Simulation summary

Q: What does OFR2 give for orthorhombic I (Cmce)?
A: The volume per atom is 41 Å³/atom.
Measurements on it find a volume of 42.63 Å³/atom (diffraction).

Q: What does r²SCAN+rVV10 give for Ni3TeO6 (R3)?
A: The Ni spin magnetic moment ms is 1.63 μ_B.
Experiment gives it an ordered moment of 1.93 μB (for Ni, taken as equal on the three Ni sites, at 1.5 K, by neutron diffraction, on a powder).